Computed values

Compound  Symmetry  Case  expt.  Functional  Remark  Result
HfFeBC  P4/nmm  +4.5% biaxial strain in the (001) plane, other dimensions held  -  DFT (LDA)  not the ground state  average DOS within approximately ±0.2 eV of the Fermi level 0.425 states/eV per atom; spin polarization around the Fermi energy -55.01 %; largest on-site spin moment 1.319 μB
Fe4 Pd3 Pt1  C2/m  -  -  SevenNet-0 (machine-learned potential)  -  lowest zone-center optical phonon frequency (negative if imaginary) 48.33 1/cm
In2 Mg5 Pd1  I4/mmm  +0.5% isotropic strain within the (001) plane  -  DFT-PBEsol  -  average volume per atom 20 Å3/atom
C5H10N2Te2  C2/c  at 6 GPa  -  r2SCAN+D4  -  me* 1.02 m₀
La2 Lu1 O9 Sc3  P3m1  -  -  DFT-r2SCAN  -  ΔHf -3.7 eV per atom
Ga1 P1 Si1  R3m  -  -  optB88-vdW  -  elastic stiffness constant C13 28.91 GPa; elastic stiffness constant C33 182.6 GPa; elastic stiffness constant C44 46.07 GPa; Poisson's ratio (Hill) 0.214; hardness (Vickers, empirical estimate) 8.267 GPa; longitudinal wave speed cL in a polycrystal 6.637 km/s
BeMgGe2As4  I-42m  -  -  DFT-HSE06  -  calculated minimum vertical band gap 0.574 eV
lithium metasilicate (Li2SiO3)  Cmc21  -  -  DFT-PBEsol  without LO-TO splitting  highest phonon wavenumber at q = 0 (without LO–TO splitting) 1013 1/cm
Ge7 Pb1 Se1 Te7  Cm  -  -  PET-OMat-S (machine-learned potential)  -  ΔHf -0.1 eV per atom
Ag2 Ni1 O2 Se2 Sr2  I4/mmm  -  -  DFT-PBEsol  -  calculated band gap Eg 0.0 eV
Cl8 K1 Pb2 Rb2  P-1  -  -  DFT-PBEsol  -  ΔHf -1.5 eV per atom
Ag2 Au6 Mn1  C2/m  -2.4% isotropic strain within the (100) plane  -  DFT-HSE06  -  calculated band gap Eg 0.0 eV
C22H12S2  P21  pressure: 6 GPa  -  r2SCAN+D3(BJ)  -  calculated minimum vertical band gap 1.244 eV
Al1 Cu2 Ga1 Y1  I4mm  pressure: 5 GPa  -  SevenNet-0 (machine-learned potential)  -  average volume per atom 16 Å3/atom
dinickel boride (Ni2B)  I4/mcm  under uniaxial strain of +0.5% in the [001] direction  unstrained Ni2B (CuAl2 type, I4/mcm): density 7.9 g/cm³; unstrained Ni2B (I4/mcm): a = 4.992, c = 4.247 Å  DFT-r2SCAN  -  cell parameter a 4.922 Å; c-axis lattice parameter 4.235 Å; calculated density 8.299 g cm⁻³; mean nearest-neighbour (NN) spacing 2.113 Å; shortest Ni nearest-neighbour distance 2.113 Å; maximum first-shell bond length around nickel 2.695 Å
Cd5 S1 Se1 Te3  R3m  -  -  DFT (LDA)  doubtful: it includes the strain energy of another functional's geometry  ΔHf -0.3 eV per atom